{"compound": "HfIrLiSn", "space_group": "F-43m, no. 216", "method": "B3PW91", "calculated min. direct gap [eV]": 3.302}
{"compound": "I6InNa2Sb", "space_group": "R3, no. 146", "method": "TASK", "calculated min. direct gap [eV]": 2.064}
{"compound": "Au3Bi2CsRb2", "space_group": "R-3m, no. 166", "method": "PBEsol", "calculated min. direct gap [eV]": 1.040}
{"compound": "CsLuSeTe", "space_group": "R3m, no. 160", "method": "r2SCAN+D3(BJ)-ATM+SOC", "calculated min. direct gap [eV]": 2.000}
{"compound": "CdSSeZn", "space_group": "Cm, no. 8", "method": "r2SCAN0", "calculated min. direct gap [eV]": 3.069, "experiment": "Cd0.5Zn0.5S0.5Se0.5 (wurtzite, P63mc): band gap 2.45 eV (film, 300 K, optical transmission)"}
{"compound": "Au2MgO4", "space_group": "I4_1/a, no. 88", "method": "r2SCAN50", "calculated min. direct gap [eV]": 6.174}
{"compound": "copper selenophosphate", "space_group": "P-43m, no. 215", "method": "HISS", "remark": "doubtful", "calculated min. direct gap [eV]": 1.182, "experiment": "Cu3PSe4 (Pmn21): band gap 1.35 eV (optical band gap)"}
{"compound": "InAlWO6", "space_group": "P-31c", "method": "HISS", "calculated min. direct gap [eV]": 5.093}
{"compound": "BaNa4Sb2", "space_group": "R-3m, no. 166", "method": "HSE06", "calculated min. direct gap [eV]": 1.391}
{"compound": "Ga2SSe", "space_group": "R3m, no. 160", "system": "-0.5% uniaxial strain parallel to [1-100]", "method": "DD-RSH-CAM+SOC", "calculated min. direct gap [eV]": 2.459}
{"compound": "Mg3O4Zn", "space_group": "Pm-3m, no. 221", "system": "at a pressure of 20 GPa", "method": "PBEsol+U", "calculated min. direct gap [eV]": 4.311}
{"compound": "Ga6InP7", "space_group": "R3m, no. 160", "method": "HISS", "calculated min. direct gap [eV]": 2.370}
{"compound": "BaHfP2O8", "space_group": "P-3m1", "system": "-0.75% biaxial strain in the (0001) plane", "method": "AM05", "calculated min. direct gap [eV]": 4.611}
{"compound": "LiK2AlCl6", "space_group": "Fm-3m", "method": "HSE03", "calculated min. direct gap [eV]": 5.287}
{"compound": "Al2P4SiZn", "space_group": "I-42m, no. 121", "system": "at the lattice parameters of ZnGa2SiP4", "method": "HSE06", "calculated min. direct gap [eV]": 2.155}
{"compound": "AlN4ScY2", "space_group": "R-3m, no. 166", "method": "LDA", "calculated min. direct gap [eV]": 1.178}
{"compound": "RbSe", "space_group": "Immm, no. 71", "system": "at the lattice parameters of KSe", "method": "evGW@r2SCAN", "calculated min. direct gap [eV]": 4.292}
{"compound": "CaTeO4", "space_group": "P2/c", "method": "HSE06", "calculated min. direct gap [eV]": 3.986, "orientationally averaged effective hole mass (harmonic average) [m_e]": 3.156, "Voigt–Reuss–Hill shear modulus [GPa]": 53.26, "Young's modulus (Voigt–Reuss–Hill average) [GPa]": 137.4, "Voigt-Reuss-Hill Poisson ratio ν_VRH": 0.290, "longitudinal sound velocity vl (polycrystalline) [km/s]": 6.082}
{"compound": "K3RbS2", "space_group": "P-4m2, no. 115", "method": "HSE06", "calculated min. direct gap [eV]": 3.189}
{"compound": "Ag2CdS2Se2Si", "space_group": "Fmm2, no. 42", "method": "r2SCANh", "calculated min. direct gap [eV]": 1.705}
{"compound": "CaClI3Rb2", "space_group": "Immm, no. 71", "method": "DD-r2SCANH", "calculated min. direct gap [eV]": 6.502}
{"compound": "cadmium cyanamide", "space_group": "I-42d, no. 122", "system": "(100) plane strained biaxially by +1.5%", "method": "GLLB-SC", "calculated min. direct gap [eV]": 4.776}
{"compound": "Ba4PoTe3", "space_group": "Pm-3m, no. 221", "method": "HSE06", "calculated min. direct gap [eV]": 2.249}
{"compound": "Ga4InP5", "space_group": "R3m, no. 160", "method": "HSEsol", "calculated min. direct gap [eV]": 1.960, "orientationally averaged effective hole mass (harmonic average) [m_e]": 0.283}